DFT results

We ran PBEsol+SOC on rutile VO2 in P42/mnm, #136 and found that its net magnetization is 0.33 μ_B/atom.
When ordered Sn0.125Ge0.25Si0.625 in P-42m, #111 ([001] axis strained uniaxially by +2%) is calculated with LAK, the mean atomic volume is 23.4 Å3/atom.
When BiAsSe3 in R3m, #160 (P = 3 GPa) is calculated with vdW-DF3-opt1, the calculated energy band gap is 0.29 eV.
We ran PBEsol on Na2LaBiTeS3 in Pm, #6 ([001] axis strained uniaxially by -0.5%) and found that its static relative permittivity is 24.7.
Experiment gives unstrained Mg2Si (Fm-3m) a smallest direct gap of 2.17 eV (roughly, at 77 K, by reflectivity). When β-Mg2Si ((111) plane strained biaxially by +2%) is calculated with HSE06, the calculated direct gap Eg,dir is 2.262 eV.
When Au2SiS3 in Cmc21, #36 is calculated with r2SCAN+D3(BJ)-ATM, the hole effective mass (harmonic mean over directions) is 0.636 m_e.
In the lab, unstrained ScN (Fm-3m) shows a density of 4.2 g/cm³. In the lab, unstrained ScN (rock-salt, Fm-3m) shows a = 4.51 Å. We ran HSE06 on rock-salt ScN ([111] axis strained uniaxially by +4.5%) and found that its unit-cell edge length a is 4.539 Å, its ρ is 4.194 g/cm3, its nearest-neighbor distance averaged over all atoms is 2.270 Å, its shortest center-to-vertex distance in the N coordination polyhedron is 2.270 Å, its longest center-to-vertex distance in the N coordination polyhedron is 2.270 Å and its average lateral strain is -0.603 %.
We ran optB88-vdW on Nb2MoZn in P4/mmm, #123 and found that its mean density of states in a window of roughly ±0.2 eV centred on EF is 0.547 states/eV per atom.
When wurtzite CdSe ((10-10) plane strained biaxially by +2%) is calculated with HSE06 (remark: without LO-TO splitting), the top zone-centre optical mode is 175 1/cm.
We ran PBEsol on CsHBrI in Pm, #6 (remark: doubtful) and found that its hole effective mass (harmonic mean over directions) is 0.686 m_e.
We ran rVV10 on ZrPt2S2Se4 in C2/m, #12 (remark: without LO-TO splitting) and found that its top zone-centre optical mode is 296 1/cm.
We ran r²SCAN on In3PAsSb in Imm2, #44 (remark: without LO-TO splitting) and found that its top zone-centre optical mode is 289 1/cm.
When BaSrGa2Sn2 in P4mm, #99 (fixed BaSrGa2Al2 cell) is calculated with PBEsol, the mean density of states in a window of roughly ±0.2 eV centred on EF is 0.681 states/eV per atom, the direction-averaged ωp is 4.211 eV, the bare in-plane plasma frequency ωp,ab is 4.902 eV, the free-carrier plasma energy in the c direction is 2.266 eV, the direction-averaged ρλ is 16.17 10⁻¹⁶ Ω m² and the product of resistivity and electron mean free path in the ab plane is 12.73 10⁻¹⁶ Ω m².
We ran r²SCAN on Pd5Li in Cmmm and found that its ΔHf is -0.17 eV atom⁻¹.
We ran PBEsol on ordered AlAs0.2Sb0.8 in R3m, #160 ([1-100] axis strained uniaxially by +2%) and found that its mean atomic volume is 28.2 Å3/atom.
We ran MACE-MPA-0 (machine-learned potential) on MnIr5 in P2/m and found that its mean atomic volume is 14.2 Å3/atom.
We ran r²SCAN on Sr3ZnAl3Si2 in P-62m and found that its ΔHf is -0.31 eV atom⁻¹.
We ran LDA on BSi2As in I-42d, #122 and found that its Hill shear modulus is 86.31 GPa, its E_VRH is 207.5 GPa, its second-order elastic constant C11 is 205.2 GPa, its second-order elastic constant C12 is 71.07 GPa, its second-order elastic constant C13 is 73.65 GPa and its second-order elastic constant C33 is 198.7 GPa.
When CsRbLa2O4 in P-6m2, #187 is calculated with r²SCAN, the hole effective mass (harmonic mean over directions) is 1.631 m_e.
When InGa4PAs4 in R3m, #160 (P = 2 GPa) is calculated with TASK, the calculated direct gap Eg,dir is 1.228 eV.
When TiIr2Cu in P4/mmm is calculated with r²SCAN, the mean atomic volume is 13.7 Å3/atom.
When Sc2AlN3 in C2/m, #12 is calculated with r²SCAN, the ρ is 4.222 g/cm3, the nearest-neighbor distance averaged over all atoms is 2.114 Å, the unit-cell edge length a is 10.24 Å, the length of lattice vector b is 3.095 Å, the length of lattice vector c is 8.707 Å and the β (conventional cell) is 115.1 deg.
We ran PET-OMat-S (machine-learned potential) on SrCaNi2Zn in Imm2, #44 and found that its mean atomic volume is 20.6 Å3/atom.
When TaNO (P21/c) is measured, the band gap is 2.5 eV. When beta-TaNO is calculated with DD-RSH-CAM, the calculated energy band gap is 3.45 eV.